Calculations on As substituting for S (site 3 of 4) in Zn3Al2S6 [R3] (1 in 18) with PBE0@PBE yield a calculated HOMO-LUMO gap of 2.361 eV, a total spin moment per cell of 1 Bohr magnetons and a maximum local spin moment of 0.281 Bohr magnetons.
Calculations on Cs2PbSnI6 [P4/mmm] with GGA-PBEsol yield a calculated band gap Eg of 0.80 eV. Experimentally, Cs2PbSnI6 (alloy, Pnma) has a band gap of 1.35 eV (film, optical absorption onset).
With LDA, we obtain for O4 Sn3 Zn1 [Pmm2] an electron band mass of 0.48 m_e.
With BLYP, we obtain for the (110) surface of V2MnFe [P4/mmm] (8.0 Å film) a net spin moment of 0.08 μ_B/atom.
With r2SCAN+D3(BJ)-ATM+SOC, we obtain for Al1 Ga2 In5 Sb8 [Amm2] (remark: doubtful: it includes the strain energy of another functional's geometry) an E_f of -0.20 eV atom⁻¹.
With GGA-PBE, we obtain for a (110) slab of Pb1 Sn1 Te2 [P4/mmm] (16.2 Å slab) an E_vac − E_VBM of 4.19 eV.
Calculations on C49 HfSi2 [Cmcm] with PBE+rVV10L yield a density of electronic states g(E) within roughly 0.4 eV on either side of the Fermi level of 0.247 states/eV per atom.
With GGA-PBE, we obtain for a neutral Nb-on-Ta antisite defect in Li2 Nb1 O6 Ta1 [R3] (40-atom supercell, referenced to the pure elements) a formation energy of 0.45 eV.
Calculations on B1 Ga1 In1 N3 [P63/m] with rev-vdW-DF2 (remark: doubtful: the cell and its end members may not have kept one structure) yield a formation energy referenced to the P63/mcm phases of InB2N3 and InGa2N3 of -7.140 meV/atom.
With GGA-PBE, we obtain for W at the Hf position in monoclinic HfO2 (substituted fraction x = 1/8) (remark: doubtful) a maximum local spin moment of 0.849 Bohr magnetons.
With LDA, we obtain for a (001) slab of scheelite-type ZrGeO4 (10.5 Å slab) a calculated lowest direct band-gap energy E_dir of 3.851 eV.
Calculations on a (100) slab of Hf1 O4 W1 [Pmn21] (4.6 Å slab) with GGA-PBE yield a surface energy γ of 1.59 J/m².
With r²SCAN, we obtain for Ta substituting for Mo (site 4 of 4) in TiMo2SiC4 [P3m1] (25% Ta) a unit-cell edge length a of 3.215 Å, a c-axis lattice parameter of 22.21 Å, a mean dopant–neighbour distance over the 4 closest atoms of 2.046 Å and a relative variation of the volume per atom of 1.427 %.
Calculations on the (110) surface of rock-salt YN [Fm-3m] (8.6 Å film) with GGA-PBE (remark: doubtful: it includes the strain energy of another functional's geometry) yield a surface energy γ of 2.29 J/m².
Calculations on a sheet of Bi1 Ca1 F1 S2 [P4/nmm] (2 ML) with PBE+D3 yield an E_vac − E_VBM of 4.93 eV.
With GGA-PBEsol, we obtain for a (001) slab of As2 Co1 [P21/c] (8.0 Å slab) a surface energy γ of 1.17 J/m².